{"formula": "Ba4CdO5", "sg": "I4/m", "xc": "BLYP", "electron band mass [m₀]": 0.43}
{"formula": "Rb3 Ta1 Te4", "sg": "I-43m", "xc": "HSE03", "electron band mass [m₀]": 0.80}
{"formula": "2H-vanadium(IV) telluride", "xc": "PET-OMat-S (machine-learned potential)", "remark": "doubtful: it includes the strain energy of another functional's geometry", "heat of formation [eV/atom]": -0.3}
{"formula": "Al2 Cu4 Ni1 Ti1", "sg": "Pmmm", "case": "-2% (010) biaxial strain", "xc": "PBEsol", "D(E) averaged from about 0.2 eV below to about 0.2 eV above E_F [states/eV per atom]": 0.616, "strain-induced change in total energy [meV/atom]": 6.811, "average in-plane stress (σ_xx + σ_yy)/2 (tensile > 0) [GPa]": -4.285}
{"formula": "monoclinic disilver carbonate", "case": "+2% uniaxial strain parallel to [001]", "xc": "HSE06", "a [angstrom]": 3.387, "cell parameter along the b axis [angstrom]": 9.661, "c [angstrom]": 5.076, "density ρ [g/cm3]": 5.575, "nearest-neighbor distance averaged over all atoms [angstrom]": 1.589, "shortest Ag–neighbor distance in the first coordination shell [angstrom]": 2.198, "observed": "Ag2CO3 (P21/m): a = 4.852, b = 9.553, c = 3.255 Å (diffraction structure refinement, on the paper's own axes); unstrained Ag2CO3 (P21/m): density = 6070 kg/m³"}
{"formula": "ordered Ba0.5Ca0.5CoO4", "sg": "C2", "xc": "SOGGA", "remark": "doubtful: it includes the strain energy of another functional's geometry", "heat of formation [eV/atom]": -1.5}
{"formula": "As3 Ga6 In1 N4", "sg": "R3m", "xc": "optB86b-vdW", "remark": "doubtful: it includes the strain energy of another functional's geometry", "heat of formation [eV/atom]": -0.1}
{"formula": "Ag4 In1 Pt1", "sg": "P-6m2", "xc": "MACE-MPA-0 (machine-learned potential)", "heat of formation [eV/atom]": 0.0}
{"formula": "Sn1 Te4 Zr1", "sg": "Imm2", "xc": "rev-vdW-DF2", "theoretical E_gap [eV]": 0.0}
{"formula": "CsRbCaH4", "sg": "Cmcm", "xc": "rVV10", "remark": "doubtful: it includes the strain energy of another functional's geometry", "heat of formation [eV/atom]": -0.4}
{"formula": "Ni2AgCu5", "sg": "Pmm2", "xc": "r²SCAN", "volume per atom [A^3/atom]": 12}
{"formula": "CV2", "sg": "P-3m1", "case": "+2% biaxial strain in the (11-20) plane", "xc": "HSE06", "Fermi velocity averaged over the Fermi surface [10⁵ m/s]": 2.791, "strain-induced change in total energy [meV/atom]": 12.32, "average in-plane stress (σ_xx + σ_yy)/2 (tensile > 0) [GPa]": 9.297}
{"formula": "Cu2TiN2", "sg": "P-3m1", "xc": "HSE06", "volume per atom [A^3/atom]": 10}
{"formula": "Ag1 Au1 Co1 In1", "sg": "I-4m2", "xc": "PBEsol", "D(E) averaged from about 0.4 eV below to about 0.4 eV above E_F [states/eV per atom]": 0.789, "largest atomic spin magnetic moment [Bohr magnetons]": 1.231}
{"formula": "In4 Ir1 Lu5", "sg": "P4/mmm", "xc": "PET-OMat-S (machine-learned potential)", "B_0 [GPa]": 67}
{"formula": "Ga2 Rh2 Sr1", "sg": "Fddd", "xc": "PBEsol", "Hill-averaged shear modulus G_H [GPa]": 33.33, "modulus of elasticity (Hill average) [GPa]": 88.68, "Poisson's ratio (Voigt–Reuss–Hill average)": 0.330, "longitudinal wave speed c_L in a polycrystal [km/s]": 4.264, "shear sound speed (polycrystalline) [km/s]": 2.146, "θ_D from elastic constants [K]": 264.6}